DFT results

crystal; space group; system; method; volume per atom [Å³/atom]; lab value
GeSb4Se7; P-3m1; uniaxial [1-100] strain of +0.5%; SCAN+rVV10; 26; -
Hf2CSe; P63/mmc; -; r2SCAN; 16; -
W3Ti2Si2C7; R3m; -2% uniaxial strain along [0001]; r2SCAN; 12; -
intermetallic Zr8In4Cd3Ga; I4/mmm; uniaxial [001] strain of -0.5%; r2SCAN; 21; -
tantalum vanadium silicide TaV2Si6; C222; P = 5 GPa; PBEsol; 13; -
beta-cristobalite SiO2; I-42d; -; r2SCAN; 15; SiO2 (P3221): volume = 12.54 Å³/atom (diffraction)
intermetallic ZrTa2Fe3; P4/mmm; spin polarization neglected; PBEsol; 14; -
C12H9NOS2; P21/c; -; r2SCAN+D3(BJ); 11; volume = 11.04 Å³/atom (100 K, diffraction)